[DFT-PBEsol] alpha-PbO2-type GeO2 in Pbcn, +1.5% biaxial strain in the (001) plane: lowest optical phonon at the zone centre (negative if imaginary) = 182.0 cm⁻¹, mean electronic relative permittivity = 4.697, long-wavelength refractive index (mean over directions) = 2.167 [measured: unstrained GeO2 (P42/mnm): electronic permittivity 4.1 (in the basal plane); unstrained GeO2 (amorphous): refractive index 1.6 (glass)]
[SG4] Sn2AuI7 in P-1: volume = 36.7 Å³/atom
[PET-MAD-S 1.6 (machine-learned potential)] rhombohedral KBa2TlI6 in R3: shear modulus (Hill average) = 2.55 GPa, Young's modulus (Hill average) = 7.15 GPa, elastic constant C11 = 16.22 GPa, elastic constant C12 = 11.96 GPa, elastic constant C13 = 10.75 GPa, elastic constant C33 = 12.83 GPa
[DFT-PBEsol] orthorhombic MoCu5 in Cmmm, fixed MoNi5 cell (remark: without LO-TO splitting): highest zone-center phonon = 293 cm-1
[DFT-r2SCAN] Ti5Cu3 in Im-3m: density of states within about 0.2 eV of the Fermi level = 1.665 states/eV per atom
[DFT-r2SCAN] tetragonal Mn2C in I4/mcm: magnetic moment = 1.68 μB/atom
[rVV10] triclinic HgGaCl4 in P-1: theoretical band gap = 2.41 eV
[MACE-MPA-0 (machine-learned potential)] tetragonal Hf2ZrGeO8 in I-4: volume = 11.1 Å³/atom